Formula	Space group	System	Theory	Remark	Formation energy [eV per atom]	experimental value
strontium palladium oxide Sr₂PdO₃	Immm, orthorhombic	-	r2SCAN+rVV10	doubtful: it includes the strain energy of another functional's geometry	-2.37	-
tungsten vanadium carbide WVC₂	Pmm2, orthorhombic	-	PBE	doubtful: it includes the strain energy of another functional's geometry	-0.12	-
3R-CaGe2	R-3m	-	LDA	-	-0.56	-
BaAlGeH	P3m1, trigonal	-	PET-OMAD-S (machine-learned potential)	-	-0.55	-
CdZn2SSe2	I-4m2	-	PBE	-	-0.69	-
BP	P63/mmc	-	SevenNet-l3i5 (machine-learned potential)	doubtful: it relaxed to a cell whose proportions differ from the given one's by over 8%	0.76	BP (F-43m): formation enthalpy = -115 kJ/mol, or -0.598 eV per atom (give or take 0.024, from β-rhombohedral boron and white phosphorus, at 298 K, by fluorine combustion calorimetry)
Sr-Na compound SrNa	Pm3̄m, cubic	-	PBEsol	-	0.03	-
SrCu2Sb2	P-3m1	-	PET-MAD-S 1.6 (machine-learned potential)	-	-0.35	-
sodium arsenide NaAs₃	R3̄m, rhombohedral	-	PET-OMat-S (machine-learned potential)	-	0.29	-
Y2MgB6	R-3m	-	MS2	doubtful: it includes the strain energy of another functional's geometry	-0.42	-
Ir-Sn compound IrSn₂	Fm3̄m, cubic	-	PW91	-	-0.28	-
CuAu-ordered In₀.₅Ga₀.₅P	P4̄m2, tetragonal	-	LDA	-	-0.29	-
Ta-Mo compound TaMo₃	P4/mmm, tetragonal	-	PET-MAD-S 1.6 (machine-learned potential)	-	-0.12	-
titanium tantalum carbide TiTaC₂	R3̄m, rhombohedral	-	r2SCAN	-	-0.95	-
tin zinc selenide SnZnSe₂	P4̄m2, tetragonal	-	PBEsol	-	-0.31	-
Ru-Rh-Al compound RuRhAl₂	P4/mmm, tetragonal	superlattice with a 2 + 2 repeat	PBEsol	-	-0.89	-